DFT results

Ag1 Sc1 Y2 (P4/mmm, no. 123), (110) surface, 7.4 Å film / HSE06 / DOS within ~0.2 eV of E_F: 1.044 states/eV per atom
Ca1 Pb2 Te3 (Immm, no. 71), (010) surface, 16.0 Å film / vdW-DF3-opt1 / CBM depth below vacuum: 3.6 eV
As1 Cd1 Sb1 Sn1 (Cc, no. 9), (010) surface, 17.9 Å film / HSEsol / computed VBM–CBM gap: 0.8 eV
Ga6 Rh4 Y1 (P6̄m2, no. 187), iron substitutional on rhodium (Fe_Rh) (10-fold site), 1 in 12 / r2SCAN / lattice parameter a: 7.296 Å / lattice constant c: 3.809 Å / doped-site bond distance d_avg, averaged over the 10 nearest neighbours: 2.670 Å / change in cell volume per atom: -0.775 %
Al1 Si1 Ta4 (I422, no. 97), tungsten substitutional on tantalum (W_Ta), 1 in 16 / r2SCAN / lattice parameter a: 6.238 Å / lattice constant c: 5.058 Å / doped-site bond distance d_avg, averaged over the 15 nearest neighbours: 3.032 Å / change in cell volume per atom: -0.673 %
Fe1 Ni2 S4 (I4₁/amd, no. 141), neutral nickel-on-sulfur antisite defect (Ni_S), 28-atom cell / PBEsol / DOS within ~0.4 eV of E_F: 0.634 states/eV per atom / electron spin polarization in an energy window around E_F: -15.51 % / net spin magnetization integrated over the cell: 2.995 μ_B / maximum site-projected spin moment: 1.669 μ_B
yttrium orthoarsenate (P6₂22, no. 180) / PBEsol / computed VBM–CBM gap: 4.3 eV
Ba2 Ca1 F6 (Immm, no. 71), (010) surface, 11.9 Å film / r2SCAN / ionisation energy: 6.8 eV
Ca1 Pd1 Rh1 Y1 (F4̄3m, no. 216), nickel substitutional on palladium (Ni_Pd), 1 in 8 / PBEsol / substitution energy: 1.2 eV
Bi1 Sb3 Te6 (Imm2, no. 44), (100) surface, 4.3 Å film / SCAN+rVV10 (remark: doubtful: it includes the strain energy of another functional's geometry) / γ_surf: 0.3 J m⁻²
Sn2GeSi9 (P1), neutral Ge-on-Si antisite (site 6 of 9), 24-atom cell / r2SCAN / mean outward displacement of first-shell atoms from the defect site: 0.029 Å / largest host-atom relaxation distance: 0.035 Å
chalcopyrite ZnGeP2 (I-42d), Cu substituting for Zn, 1 in 10 / r2SCAN / computed largest spacing between adjacent energy levels near the Fermi level: 1.259 eV / computed energy gap between occupied and unoccupied states: 0.000 eV [experiment: undoped ZnGeP2 (I-42d): band gap 2.05 eV (experimental pseudodirect gap quoted from Landolt-Börnstein)]